PET-OMAD-S (machine-learned potential) run on 4H-ZnS (P63mc), (10-10) surface, 6.7 Å film finished: surface energy γ = 0.56 J/m²
DFT (LDA) run on Bi2MnSe2Te2 (R-3m), two-dimensional crystal, thickness of 2 layers finished: theoretical band gap = 0.66 eV
DFT-r2SCAN run on V4Fe4Bi3As (P-43m) finished: average electron effective mass = 0.69 m_e
DFT-PBEsol run on Hg2Zn3S5 (R3m), (11-20) surface, 7.8 Å film finished: electron affinity = 4.39 eV
DFT-PBE run on HfZr2SnS8 (C2/m), neutral S vacancy (next to 1 Hf, 1 Sn and 1 Zr), 24-atom cell finished: average outward relaxation of the first-neighbor shell around the defect = 0.194 Å, maximum change in position of a host atom = 0.437 Å
DFT-r2SCAN run on Sb2AsS2(110) surface (C2/m), t_film = 3.7 Å finished: electron affinity = 4.89 eV
EAM (force field) run on Pt3W (I4/mmm) finished: volume = 15.9 Å^3/atom
PBE0@PBE run on ordered Ge0.5Si0.5O2(001) surface (P21/c), t_film = 9.4 Å finished: ionisation energy = 8.98 eV
DFT-r2SCAN run on ordered Cd0.5Zn0.5O (P3m1) finished: unit-cell edge length a = 3.395 Å, lattice constant c = 11.27 Å
DFT-PBE run on MnAsPO6 (P312) finished: net magnetic moment μ = 0.56 μB per atom
DFT-HSE06 run on NbAs (I41md), (100) surface, 6.9 Å film finished: theoretical band gap = 0.00 eV; vs measured: bulk NbAs (I41md): band gap = 0 eV (metallic, no gap)
revPBE+D3(BJ) run on AlAuLi2As2 (R3m), neutral antisite gold on the aluminum sublattice, periodic cell with 24 atoms finished: near-Fermi-level density of states (DOS, window half-width ≈ 0.4 eV) = 0.180 states/eV per atom
PBE0@PBE run on rutile germanium oxide(001) surface, t_film = 7.2 Å finished: theoretical band gap = 3.06 eV; vs measured: bulk GeO2 (rutile, P42/mnm): band gap = 4.6 eV
r2SCAN+rVV10 run on CoAs (Pnma), (010) surface, 7.0 Å film finished: near-Fermi-level density of states (DOS, window half-width ≈ 0.4 eV) = 0.561 states/eV per atom, spin polarisation in the vicinity of the Fermi level = -33.28 %, maximum atom-resolved spin moment = 1.146 Bohr magnetons
DFT-PBE run on NbTaTi2O8 (Pm) (remark: doubtful: it includes the strain energy of another functional's geometry) finished: formation energy referenced to the Pmn21 phases of TiNbO4 and TiTaO4 = -2.689 meV/atom
DFT (LDA) run on ordered Ta0.5Nb0.5W (C2/c) finished: theoretical band gap = 0.00 eV